DFT results

compound	symmetry	case	experiment	theory	remark	result
rhombohedral KBiTe2	R-3m, no. 166	(0001) biaxial strain, ε = +1.6%	-	DFT-LDA	doubtful	directional harmonic mean hole mass ⟨1/mh*⟩⁻¹ 1.256 m_e
cubic Mn3SnC	Pm-3m, no. 221	(001) biaxial strain, ε = +2%	unstrained Mn3SnC (cubic antiperovskite, Pm-3m): saturation moment per atom 0.234 μB (powder, 5 K, SQUID magnetization)	DFT (PBEsol)	-	magnetic moment 0.71 μB/atom
hexagonal magnesium silicon nitride	P-6m2, no. 187	-	-	DFT-LDA	-	DOS near EF (about ±0.2 eV) 0.600 states/eV per atom; average Fermi velocity 2.126 10⁵ m/s
Na6SbBi	P-6m2	+1% uniaxial strain along [1-100]	-	DFT (r2SCAN)	-	atomic volume 30.1 Å3/atom